Computed values

GFN1-xTB (tight binding) run on ordered Sn₀.₅Ge₀.₅ [P3m1], uniaxial strain ε = -3.6% along [0001] finished: V/N = 28.2 Å3/atom
PBE+D3(BJ) run on 6H-CdI₂ [P3m1] finished: V/N = 35.4 Å3/atom [lab value: CdI2 (R-3m): volume = 35.47 Å³/atom (diffraction)]